Simulation summary

## orthorhombic AgInAsCl (I2₁2₁2₁), biaxial ε_∥ = -1.5%, (001) plane
DFT (PBEsol) results
lattice constant a: 6.036 Å
lattice constant b: 6.455 Å
lattice constant c: 11.07 Å
density: 5.131 g/cm³
mean distance to the nearest neighbour: 2.562 Å
shortest distance from Cl to its first shell of neighbours: 2.691 Å

## rhombohedral ordered Al₀.₅In₁.₅O₃ (R3)
MACE-MPA-0 (machine-learned potential) results
shear modulus (Hill average): 75.54 GPa
Young's modulus (Hill average): 196.6 GPa
elastic constant C11: 295.7 GPa
elastic constant C12: 138.8 GPa
elastic constant C13: 100.5 GPa
elastic constant C33: 234.3 GPa

## hexagonal ordered W₀.₅Mo₀.₅S₂ (P-6m2)
optB88-vdW results
remark: without LO-TO splitting
highest zone-center phonon: 452 cm-1

## rhombohedral lead zinc sulfide PbZnS₂ (R-3m)
PET-MAD-S 1.6 (machine-learned potential) results
bulk modulus: 75 GPa

## monoclinic titanium molybdenum silicide TiMoSi₂ (P2₁/m), -2.4% strain applied along the [001] axis
DFT (PBEsol) results
volume: 14.0 Å³/atom

## monoclinic ordered MoSe₀.₂₅Te₁.₇₅ (Pm)
PBE+D3(BJ) results
volume: 23.6 Å³/atom

## Cs2CdSnCl6 (P4/mmm)
DFT (PBEsol) results
formation energy: -1.50 eV/atom

## orthorhombic magnesium cadmium zinc telluride Mg₂Cd₃ZnTe₆ (C222)
r2SCAN meta-GGA results
lattice constant a: 6.457 Å
lattice constant b: 19.37 Å
lattice constant c: 6.436 Å
density: 5.020 g/cm³
mean distance to the nearest neighbour: 2.751 Å
shortest distance from Te to its first shell of neighbours: 2.669 Å

## PtSe2, sheet, +0.5% uniaxial strain in its plane, at right angles to a shortest lattice vector
GFN1-xTB (tight binding) results
remark: without LO-TO splitting
highest zone-center phonon: 218 cm-1

## InAlSb2 (P-4m2)
revPBE results
shear modulus (Hill average): 23.81 GPa
Young's modulus (Hill average): 59.84 GPa
elastic constant C11: 77.46 GPa
elastic constant C12: 16.22 GPa
elastic constant C13: 29.71 GPa

## GeTiO4 (P63)
DFT (PBEsol) results
volume: 21.4 Å³/atom

## orthorhombic Ru₃Ni intermetallic (Cmc2₁)
DFT (PBE) results
longest distance from Ni to its first shell of neighbours: 2.689 Å

## hexagonal ordered FeSn₀.₅Si₀.₅ (P-6m2)
DFT (PBEsol) results
density: 7.148 g/cm³
mean distance to the nearest neighbour: 2.470 Å
lattice constant a: 4.909 Å
lattice constant c: 8.632 Å
mean distance from the Si site to its 6 nearest neighbours: 2.465 Å

## fluorite-type SnO₂ (Fm-3m)
r²SCAN+rVV10 results
calculated smallest direct gap: 2.334 eV
observed: SnO2 (P42/mnm): band gap 3.6 eV (300 K, optical)

## monoclinic ordered W₀.₇₅Mo₀.₂₅Si₂ (C2/m), pressurized to 8 GPa
DFT (PBE) results
volume: 13.2 Å³/atom

## KLiH2Te2 (Pm), -1.6% uniaxial strain along [001]
optB88-vdW results
electron effective mass: 0.52 m_e

## hexagonal molybdenum nitride MoN (P6₃/mmc), -4.5% strain applied along the [0001] axis
DFT (PBE) results
density of states within about 0.2 eV of the Fermi level: 0.399 states/eV per atom
energy relative to the unstrained cell: 43.56 meV/atom
uniaxial stress, positive in tension: -30.43 GPa

## zinc blende GaN (F-43m)
DFT (PBE) results
remark: without LO-TO splitting
highest zone-center phonon: 513 cm-1
observed: highest zone-centre phonon 552 cm⁻¹

## orthorhombic LiGeH₃O₃ (Pna2₁)
PBEsol0 results
calculated smallest direct gap: 6.195 eV

## orthorhombic ordered Mg₀.₅Zn₀.₅O (Pmma), biaxial ε_∥ = -2%, (100) plane
PBE+D3(BJ) results
lowest optical phonon at the zone centre (negative if imaginary): 72.27 cm⁻¹
mean electronic relative permittivity: 3.711

## monoclinic magnesium zinc oxide MgZn₅O₆ (Cm), biaxial ε_∥ = +0.8%, (001) plane
DFT (PBE) results
electron effective mass: 0.18 m_e

## trigonal hafnium molybdenum carbide Hf₅MoC₄ (P-3m1), pressurized to 4 GPa
PET-OMat-S (machine-learned potential) results
volume: 14.4 Å³/atom

## monoclinic hafnium vanadium oxide HfVO₄ (Cm)
DFT (PBEsol) results
density: 6.273 g/cm³
mean distance to the nearest neighbour: 1.872 Å
lattice constant a: 12.72 Å
lattice constant b: 3.854 Å
lattice constant c: 6.614 Å
β of the conventional cell: 106.6 °

## NbW3S8 (Pmm2), +0.75% shear strain between [100] and [001]
GFN1-xTB (tight binding) results
density of states within about 0.4 eV of the Fermi level: 0.310 states/eV per atom
energy relative to the unstrained cell: 0.201 meV/atom
shear stress: 0.495 GPa

## monoclinic Sr₂CP₂Cl₂ (C2/m), (001) biaxial strain, ε_∥ = -3%, ε_⊥ = 0
PBE0@PBE results
calculated smallest direct gap: 2.983 eV

## tetragonal ordered Hf₀.₅Zr₀.₅O₂ (P-4m2), biaxial ε_∥ = -1.5%, (001) plane
r2SCAN meta-GGA results
calculated band gap: 4.95 eV

## trigonal ordered Ga₀.₅In₀.₅Sb (P3m1)
DFT-LDA results
bulk modulus: 50 GPa

## cubic ordered Ga₀.₇₅Al₀.₂₅N (P-43m)
PET-OMat-S (machine-learned potential) results
volume: 11.5 Å³/atom

## CsCl-type MnHg
SevenNet-0 (machine-learned potential) results
highest zone-centre vibration of the computed cell: 100.7 cm⁻¹

## rhombohedral In₃AlP₂As₂ (R3m)
PET-OMAD-S (machine-learned potential) results
bulk modulus: 62 GPa

## ScAlN2 (R-3m)
DFT (PBE) results
volume: 10.0 Å³/atom

## orthorhombic In₃Sn intermetallic (Cmmm), biaxial ε_∥ = -1.5%, (010) plane
PET-OMAD-S (machine-learned potential) results
remark: doubtful: it relaxed to a cell whose proportions differ from the given one's by over 8%
volume: 25.8 Å³/atom